DFT results

Calculations on AuCu3-type ScIn3 with DFT-r2SCAN yield a mean atomic volume of 22.6 A^3/atom. As measured, it has a volume of 22.18 Å³/atom (diffraction).
With DFT-r2SCAN, we obtain for LiCu5Si2 (lithium copper silicide) (space group P4/mmm) a net magnetization of 0.00 μ_B/atom.
With DFT-HSE06, we obtain for Li2BaSnS4 (space group I-42m) a calculated band gap E_g of 3.58 eV. When it is measured, the band gap is 3.07 eV (powder).
With DFT-r2SCAN, we obtain for ZnP2O6 (space group Aea2) a net magnetization of 0.00 μ_B/atom.
Calculations on K2Mn2V9O17 (potassium manganese vanadium oxide) (space group P1) with r²SCAN+U yield a formation energy of -2.38 eV atom⁻¹.
Calculations on Pb2PtI6 (lead platinum iodide) (space group P21/c) with DFT-HSE06 yield a calculated direct gap E_g^dir of 2.47 eV.
With DD-r²SCANH with spin-orbit coupling, we obtain for Cs2LiAsO4 (space group Cmc21) a calculated band gap E_g of 7.96 eV.
With DFT-PBE, we obtain for Sc3TiVSi5 (space group Ama2) a mean atomic volume of 16.4 A^3/atom.
Calculations on VCr2GeB4 (space group Pmmm) with DFT-r2SCAN yield a D_calc of 6.42 g/cc, a signed distance to the hull of all other phases (positive above) of 157 meV per atom, an atomization energy per atom of 5.38 eV atom⁻¹ and a density of states at the Fermi energy of 0.33 per eV per atom.
With DFT-r2SCAN, we obtain for CaLa2Ag2 intermetallic (space group P4/mbm) a net magnetization of 0.00 μ_B/atom.
With r²SCAN+rVV10, we obtain for Rb2PtAs2S6 (space group P-3) a D_calc of 4.32 g/cc, a signed distance to the hull of all other phases (positive above) of 5 meV per atom and an atomization energy per atom of 3.62 eV atom⁻¹.
Calculations on LuAlSe3 (space group Pnma) with r²SCAN+rVV10 yield a mean atomic volume of 25.6 A^3/atom.
With DD-RSH-CAM, we obtain for NaAl(PO4)F (space group C2/c) a calculated band gap E_g of 10.68 eV.
Calculations on BaVO2 (space group P4/mmm) with r²SCAN+U yield a calculated direct gap E_g^dir of 0.40 eV.
Calculations on YbAu2Si2 (ytterbium gold silicide) (space group I4/mmm) with DFT-r2SCAN yield a formation energy of -0.55 eV atom⁻¹.
With DFT-r2SCAN, we obtain for Pt5CuBe intermetallic (space group P4/mmm) a formation energy of -0.23 eV atom⁻¹.